At the r²SCAN level, cubic RuTaLiSi in F4̄3m shows a crystallographic density Dx of 9.680 g/cm3, a nearest-neighbor distance averaged over all atoms of 2.604 angstrom, a unit-cell edge length a of 6.014 angstrom and an average distance from the Si site to its 8 nearest neighbors of 2.604 angstrom. At the HSE06 level, monoclinic Pb₄MgTe₄Se in C2/m shows a crystallographic density Dx of 7.541 g/cm3, a nearest-neighbor distance averaged over all atoms of 3.060 angstrom, a unit-cell edge length a of 14.87 angstrom, a unit-cell parameter b of 4.474 angstrom, a unit-cell parameter c of 10.98 angstrom and an interaxial angle β in the conventional cell of 119.6 °. According to r²SCAN, ZnAu2Sn in Pm has a crystallographic density Dx of 12.25 g/cm3, a nearest-neighbor distance averaged over all atoms of 2.696 angstrom, a unit-cell edge length a of 3.680 angstrom, a unit-cell parameter b of 3.983 angstrom, a unit-cell parameter c of 5.401 angstrom and an interaxial angle β in the conventional cell of 98.24 °. At the r²SCAN level, cubic BiRhSe in P2₁3 shows a crystallographic density Dx of 10.19 g/cm3, a nearest-neighbor distance averaged over all atoms of 2.608 angstrom, a unit-cell edge length a of 6.340 angstrom and an average distance from the Bi site to its 4 nearest neighbors of 2.711 angstrom. In the lab, it shows a density of 10.47 g/cm³ (pyrite type, 298 K, ordered, X-ray density) and a = 6.283 Å. According to HSE06, monoclinic HgCd₂SeTeS in C2 has a crystallographic density Dx of 6.167 g/cm3, a nearest-neighbor distance averaged over all atoms of 2.626 angstrom, a unit-cell edge length a of 6.211 angstrom, a unit-cell parameter b of 18.53 angstrom, a unit-cell parameter c of 6.216 angstrom and an interaxial angle β in the conventional cell of 90.06 °. At the r²SCAN level, monoclinic Al₃CoY₂ in Cm shows a crystallographic density Dx of 4.449 g/cm3, a nearest-neighbor distance averaged over all atoms of 2.640 angstrom, a unit-cell edge length a of 10.33 angstrom, a unit-cell parameter b of 4.295 angstrom, a unit-cell parameter c of 7.090 angstrom and an interaxial angle β in the conventional cell of 131.1 °. According to rVV10, monoclinic BaIn₂Cl₂Br₂ in C2/m has a crystallographic density Dx of 3.901 g/cm3, a nearest-neighbor distance averaged over all atoms of 3.098 angstrom, a unit-cell edge length a of 15.28 angstrom, a unit-cell parameter b of 4.505 angstrom, a unit-cell parameter c of 7.948 angstrom and an interaxial angle β in the conventional cell of 111.6 °. At the rVV10 level, Ga4Ge4Te3S in Pm shows a crystallographic density Dx of 4.893 g/cm3, a nearest-neighbor distance averaged over all atoms of 2.526 angstrom, a unit-cell edge length a of 7.049 angstrom, a unit-cell parameter b of 4.092 angstrom, a unit-cell parameter c of 11.81 angstrom and an interaxial angle β in the conventional cell of 101.2 °. According to r²SCAN, trigonal Zn₃HgCd₂Se₆ in P3m1 has a crystallographic density Dx of 5.879 g/cm3, a nearest-neighbor distance averaged over all atoms of 2.516 angstrom, a unit-cell edge length a of 4.161 angstrom, a unit-cell parameter c of 20.64 angstrom and an average distance from the Se site to its 4 nearest neighbors of 2.562 angstrom. According to r²SCAN, orthorhombic VNb₂Ta₄ in Cmmm has a crystallographic density Dx of 12.90 g/cm3, a nearest-neighbor distance averaged over all atoms of 2.666 angstrom, a unit-cell edge length a of 5.141 angstrom, a unit-cell parameter b of 8.848 angstrom, a unit-cell parameter c of 5.437 angstrom and a mean interatomic distance between vanadium and its 4 nearest neighbouring atoms of 2.558 angstrom. At the r²SCAN level, cubic Mg₅Ba₃Ge₄ in P4̄3m shows a crystallographic density Dx of 3.800 g/cm3, a nearest-neighbor distance averaged over all atoms of 3.003 angstrom, a unit-cell edge length a of 7.114 angstrom, a mean interatomic distance between magnesium and its 4 nearest neighbouring atoms of 3.037 angstrom and a mean interatomic distance between barium and its 4 nearest neighbouring atoms of 3.171 angstrom. According to r²SCAN, Ca3Fe2CuO6 in C2/m has a crystallographic density Dx of 4.514 g/cm3, a nearest-neighbor distance averaged over all atoms of 2.055 angstrom, a unit-cell edge length a of 8.390 angstrom, a unit-cell parameter b of 5.488 angstrom, a unit-cell parameter c of 6.362 angstrom and an interaxial angle β in the conventional cell of 100.6 °. According to r²SCAN, tetragonal AgMgY₄ in P4/mmm has a crystallographic density Dx of 4.731 g/cm3, a nearest-neighbor distance averaged over all atoms of 3.213 angstrom, a unit-cell edge length a of 3.660 angstrom, a unit-cell parameter c of 12.78 angstrom and a d_avg (Y site to first-shell neighbours) of 3.446 angstrom. According to r²SCAN, orthorhombic TiSc₂N in Immm has a crystallographic density Dx of 3.710 g/cm3, a nearest-neighbor distance averaged over all atoms of 2.130 angstrom, a unit-cell edge length a of 3.273 angstrom, a unit-cell parameter b of 4.075 angstrom, a unit-cell parameter c of 10.19 angstrom and an average distance from the Ti site to its 2 nearest neighbors of 2.038 angstrom. According to HSE06, monoclinic CdSnGeZnO₄ in Pm has a crystallographic density Dx of 6.043 g/cm3, a nearest-neighbor distance averaged over all atoms of 1.999 angstrom, a unit-cell edge length a of 4.809 angstrom, a unit-cell parameter b of 3.173 angstrom, a unit-cell parameter c of 7.804 angstrom and an interaxial angle β in the conventional cell of 91.75 °. According to rVV10, trigonal Hf₂TiS₄Se₂ in P3̄m1 has a crystallographic density Dx of 5.618 g/cm3, a nearest-neighbor distance averaged over all atoms of 2.562 angstrom, a unit-cell edge length a of 3.644 angstrom, a unit-cell parameter c of 17.76 angstrom and an average distance from the Hf site to its 6 nearest neighbors of 2.619 angstrom. At the r²SCAN level, cubic Co₆SiGe in Fm3̄m shows a crystallographic density Dx of 8.371 g/cm3, a nearest-neighbor distance averaged over all atoms of 2.516 angstrom, a unit-cell edge length a of 7.117 angstrom, a mean interatomic distance between germanium and its 12 nearest neighbouring atoms of 2.516 angstrom and a mean interatomic distance between silicon and its 12 nearest neighbouring atoms of 2.516 angstrom. According to r²SCAN, Tl2PtBr2Cl4 in I4/mmm has a crystallographic density Dx of 5.978 g/cm3, a nearest-neighbor distance averaged over all atoms of 2.632 angstrom, a unit-cell edge length a of 7.073 angstrom, a unit-cell parameter c of 10.05 angstrom, a mean nearest-neighbour (NN) separation for chlorine of 2.332 angstrom and a mean nearest-neighbour (NN) separation for bromine of 2.477 angstrom. According to r²SCAN, hexagonal BeCsAs in P6₃/mmc has a crystallographic density Dx of 4.541 g/cm3, a nearest-neighbor distance averaged over all atoms of 2.755 angstrom, a unit-cell edge length a of 3.915 angstrom, a unit-cell parameter c of 11.95 angstrom and a closest interatomic contact involving beryllium of 2.260 angstrom. At the r²SCAN level, HfTaGe in Fmmm shows a crystallographic density Dx of 13.44 g/cm3, a nearest-neighbor distance averaged over all atoms of 2.707 angstrom, a unit-cell edge length a of 5.278 angstrom, a unit-cell parameter b of 8.867 angstrom, a unit-cell parameter c of 9.126 angstrom and an average distance from the Ge site to its 10 nearest neighbors of 2.720 angstrom. At the r²SCAN level, orthorhombic Na₂KH₂F in Amm2 shows a crystallographic density Dx of 1.837 g/cm3, a nearest-neighbor distance averaged over all atoms of 2.350 angstrom, a unit-cell edge length a of 5.069 angstrom, a unit-cell parameter b of 5.108 angstrom, a unit-cell parameter c of 14.82 angstrom and a mean interatomic distance between potassium and its 6 nearest neighbouring atoms of 2.586 angstrom. According to r²SCAN, tetragonal NiRu₂W in P4/mmm has a crystallographic density Dx of 13.88 g/cm3, a nearest-neighbor distance averaged over all atoms of 2.640 angstrom, a unit-cell edge length a of 3.821 angstrom, a unit-cell parameter c of 3.643 angstrom and an average distance from the W site to its 12 nearest neighbors of 2.660 angstrom. At the r²SCAN level, orthorhombic AgSr₂ in Pnnm shows a crystallographic density Dx of 3.591 g/cm3, a nearest-neighbor distance averaged over all atoms of 3.186 angstrom, a unit-cell edge length a of 7.411 angstrom, a unit-cell parameter b of 7.788 angstrom, a unit-cell parameter c of 4.537 angstrom and an average distance from the Ag site to its 6 nearest neighbors of 3.192 angstrom. At the r²SCAN level, orthorhombic InZnNO in Pmc2₁ shows a crystallographic density Dx of 6.285 g/cm3, a nearest-neighbor distance averaged over all atoms of 2.037 angstrom, a unit-cell edge length a of 3.486 angstrom, a unit-cell parameter b of 5.808 angstrom, a unit-cell parameter c of 5.486 angstrom and an average distance from the In site to its 4 nearest neighbors of 2.120 angstrom.